Computed values

CsFe2As2 (101) surface (I4/mmm, No. 139), film thickness 7.2 Å by PW91 => WF 3.32 eV [observed: CsFe2As2 (122-type iron arsenide, I4/mmm): work function 1.3 eV ((001) face, photoemission spectroscopy)]
NiSi (Pmmn), (001) surface, 4.7 Å film by RPBE => WF 4.42 eV [observed: NiSi (Pnma): work function 4.82 eV]
TiRh (11-20) surface (R-3m, No. 166), film thickness 10.2 Å by GGA-PBEsol => WF 3.91 eV
PtNi3, film, in (111) orientation,, film thickness ~8 Å by r2SCAN meta-GGA => WF 4.83 eV
rock-salt InP (001) surface (Fm-3m, No. 225), film thickness 16.4 Å by GGA-PBEsol => WF 4.67 eV [observed: InP (zincblende, F-43m): work function 4.65 eV (5e+15 carriers per cm³, 300 K, n-type, photoemission)]
NiHg2CdPb2 (11-20) surface (R-3m, No. 166), film thickness 9.3 Å by GGA-PBE => WF 3.60 eV
NiFe (001) surface (C2/m, No. 12), film thickness 17.0 Å by vdW-DF-C09 => WF 3.92 eV
CrB-type CaSi (001) surface, film thickness 3.9 Å by r2SCAN meta-GGA => WF 2.83 eV
IrRhPd2 (010) surface (C2/m, No. 12), film thickness 4.1 Å by DFT-LDA => WF 4.84 eV
Ca3Hg2, film, in (100) orientation,, thickness of about 8 Å, with substitution of the outermost Hg by Ag by GGA-PBE => WF 2.90 eV
Mg5Au (R32), (10-10) surface, 6.2 Å film by r2SCAN meta-GGA => WF 3.52 eV
B19 TiPt (Pmma), (100) surface, 4.6 Å film by GGA-PBEsol => WF 4.60 eV
PdSeS (010) surface (P2_1/c, No. 14), film thickness 11.5 Å by GGA-PBE => WF 4.70 eV
NbSiC2 (P3m1), (11-20) surface, 6.4 Å film by GGA-PBEsol => WF 4.07 eV
AgCu2Sn (11-20) surface (P-6m2, No. 187), film thickness 4.1 Å by GGA-PBEsol (remark: doubtful) => WF 4.40 eV
LaIrGe3 (100) surface (I4mm, No. 107), film thickness 6.7 Å by r2SCAN meta-GGA => WF 4.10 eV
MgTaN2, film, in (110) orientation,, approx. thickness: 9 Å, orientation: {100} (parent cubic basis) by r2SCAN meta-GGA (remark: doubtful) => WF 2.56 eV
Nb2AsP (010) surface (Imm2, No. 44), film thickness 6.8 Å by GGA-PBE => WF 4.58 eV
CuPt-ordered InGaSb2 (11-20) surface (R3m, No. 160), film thickness 6.7 Å by GGA-PBEsol => WF 4.62 eV
TaNbS2Se2 (C2/m), sheet, 1 layer by PBE+D3(BJ) => WF 4.98 eV
SnGeSb2Te5 (010) surface (Cm, No. 8), film thickness 9.1 Å by GGA-PBEsol => WF 4.50 eV
PdGa2Al2Ge (11-20) surface (R3m, No. 160), film thickness 4.3 Å by GGA-PBEsol => WF 4.59 eV
HfTi4N5 (001) surface (Immm, No. 71), film thickness 7.6 Å by GGA-PBE => WF 3.01 eV
NbAl3, film, in (100) orientation,, thickness of about 8 Å, with substitution of the outermost Al by Ni by GGA-PBE => WF 3.94 eV
MoSi2-type Ti2Zn (110) surface (I4/mmm, No. 139), film thickness 6.4 Å by RPBE => WF 3.29 eV
TaVN2 (11-20) surface (P-6m2, No. 187), film thickness 5.7 Å by r2SCAN meta-GGA (remark: doubtful) => WF 4.08 eV
WGe2 (I4/mmm), (001) surface, 16.4 Å film by PW91 => WF 4.54 eV
YSn3 (111) surface (Pm-3m, No. 221), film thickness 10.6 Å by DFT-LDA => WF 4.11 eV
MnFe2Co (110) surface (P4mm, No. 99), film thickness 7.9 Å by RPBE => WF 4.61 eV
TaWN2 (Imm2), (100) surface, 7.3 Å film by vdW-DF => WF 4.32 eV
Ti2Cu (I4/mmm), (001) surface, 5.3 Å film by r2SCAN meta-GGA => WF 3.93 eV
HfSeTe (P3m1, No. 156), two-dimensional structure, thickness 1 layer by DFT-LDA => WF 5.08 eV